Computed values

B12Th (Fm-3m, No. 225), (001)-oriented surface, d_slab = 11.3 Å
functional: r2SCAN
remark: doubtful: the average over energy may be far from the value at the Fermi level itself, and can even change the other way
density of states within about 0.2 eV of the Fermi level: 0.275 states/eV per atom

Cr, (001)-oriented film, about 10 Å thick, with manganese in place of the outermost chromium
functional: PBEsol
remark: doubtful
density of states within about 0.2 eV of the Fermi level: 0.636 states/eV per atom
spin polarisation near the Fermi level: 1.56 %
largest spin moment on one atom: 3.165 μB

C8Rb (P6/mmm, No. 191), (10-10)-oriented surface, d_slab = 8.5 Å
functional: PBE
density of states within about 0.2 eV of the Fermi level: 0.480 states/eV per atom

Au2Nb3, (001)-oriented film, around 8 Å in thickness
functional: PBE
density of states within about 0.2 eV of the Fermi level: 1.101 states/eV per atom

Ti2NbN3 (I4/mmm), (001) surface, 19.2 Å film
functional: LDA
density of states within about 0.2 eV of the Fermi level: 0.433 states/eV per atom

Al7Co (C2/m, No. 12), (010)-oriented surface, d_slab = 7.1 Å
functional: PW91
remark: doubtful
density of states within about 0.2 eV of the Fermi level: 0.584 states/eV per atom

HfSi2Ti (P21/m, No. 11), (010)-oriented surface, d_slab = 5.5 Å
functional: PBE
density of states within about 0.2 eV of the Fermi level: 0.482 states/eV per atom

KMnP (P4/nmm, No. 129)
functional: PBE
remark: not the ground state
density of states within about 0.2 eV of the Fermi level: 0.745 states/eV per atom
spin polarisation near the Fermi level: -44.78 %
largest spin moment on one atom: 1.796 μB
experimental value: ordered moment 3.96 μB (powder, for Mn, 12 K, neutron diffraction)

BaFe2As2, (101) film, about 8 Å thick, with Bi for the outermost As
functional: LDA
remark: doubtful: the cells may be in different spin or electronic states, so their differences needn't come from the stated change
density of states within about 0.2 eV of the Fermi level: 0.730 states/eV per atom
spin polarisation near the Fermi level: -30.11 %
largest spin moment on one atom: 2.386 μB

NbSe4Y (P2/m, No. 10), freestanding sheet, number of layers: 2
functional: optB88-vdW
remark: doubtful
density of states within about 0.2 eV of the Fermi level: 0.166 states/eV per atom

MoN2W (P-6m2, No. 187), (11-20)-oriented surface, d_slab = 8.5 Å
functional: PBE
density of states within about 0.2 eV of the Fermi level: 0.519 states/eV per atom

AlCuIn, (110)-oriented film, about 9 Å thick, with magnesium in place of the outermost indium
functional: LDA
remark: doubtful
density of states within about 0.2 eV of the Fermi level: 0.340 states/eV per atom